Task: estimate the r2SCAN meta-GGA result for the Mg₂ZrRh(100) surface [No. 139] (d_slab = 6.4 Å).
Answer: calculated E_g 0.0 eV

Task: estimate the DFT-LDA result for MnZnCr3AlSe8 [R3m] (remark: doubtful: the gap is so narrow that the bands may be crossed or inverted).
Answer: calculated E_g 0.1 eV

Task: estimate the r2SCAN+rVV10 result for Ir₃RuO₈ [No. 71].
Answer: calculated E_g 0.0 eV

Q: What does DFT (PBEsol) give for the ZrTa₂C(100) surface [No. 65] (d_slab = 7.2 Å)?
A: The calculated E_g is 0.0 eV.

Task: estimate the N12-SX result for the MgZnSSe(10-10) surface [No. 186] (d_slab = 6.9 Å).
Answer: calculated E_g 3.3 eV

Q: What does v2-sregTM give for Sn2GeN4 [Imma]?
A: The calculated E_g is 0.7 eV.

Q: What does HSE06 hybrid DFT give for NaPSe₃ [No. 12]?
A: The calculated E_g is 2.2 eV.

Q: What does DFT (PBEsol) give for the Mo₂RuNi(100) surface [No. 139] (d_slab = 3.8 Å)?
A: The calculated E_g is 0.0 eV.

Task: estimate the HSE06 hybrid DFT result for SrAu₄CuGa₂ [No. 166].
Answer: calculated E_g 0.0 eV

Task: estimate the HSE06 hybrid DFT result for the (0001) surface of Pd3Cu [P63/mmc] (8.9 Å film).
Answer: calculated E_g 0.0 eV

Q: What does DFT-LDA give for the (110) surface plane of uranium arsenide (UAs) [No. 221] (d_slab = 12.2 Å)?
A: The calculated E_g is 0.0 eV.
As measured, bulk UAs (Fm-3m) has a band gap of 0 eV (a metal, no gap).

Task: estimate the HSE06 hybrid DFT result for zirconium germanate (ZrGeO₄) [No. 141] (remark: doubtful: two programs disagree under PBEsol).
Answer: calculated E_g 6.4 eV

Q: What does HSE06 hybrid DFT give for strontium pyrotantalate (Sr₂Ta₂O₇) [No. 12]?
A: The calculated E_g is 6.2 eV.
Measurements on Sr2Ta2O7 (Cmcm) find a band gap of 4.6 eV.

Task: estimate the HSE06 hybrid DFT result for the Ta₈Pd(100) surface [No. 139] (d_slab = 14.4 Å).
Answer: calculated E_g 0.0 eV

Q: What does HSEsol+SOC give for Rh₂Sn [No. 62]?
A: The calculated E_g is 0.0 eV.

Task: estimate the HISS+SOC result for ScAgTe₂ [No. 160].
Answer: calculated E_g 1.0 eV

Task: estimate the DFT (PBEsol) result for BaSrCaRuO6 [F-43m] (remark: not the ground state).
Answer: calculated E_g 0.0 eV

Task: estimate the HISS result for the BaMgAg₂In(100) surface [No. 119] (d_slab = 4.5 Å).
Answer: calculated E_g 0.0 eV

Task: estimate the HSE06 hybrid DFT result for the Ga₂PSb(010) surface [No. 8] (d_slab = 4.1 Å).
Answer: calculated E_g 2.1 eV

Task: estimate the HSE06 hybrid DFT result for the (100) surface of Pt2PdB [Cmcm] (8.4 Å film).
Answer: calculated E_g 0.0 eV

Q: What does HSE06 hybrid DFT give for Sr3In4O9 [R32]?
A: The calculated E_g is 3.0 eV.

Task: estimate the HISS result for the Sc₃PdO(100) surface [No. 140] (d_slab = 12.1 Å).
Answer: calculated E_g 0.0 eV

Q: What does r2SCAN+SOC give for the BaPt₄In₆(001) surface [No. 121] (d_slab = 5.0 Å)?
A: The calculated E_g is 0.0 eV.

Q: What does HSE06 hybrid DFT give for the (11-20) surface plane of diiron silicide (Fe₂Si) [No. 164] (d_slab = 3.9 Å)?
A: The calculated E_g is 0.0 eV.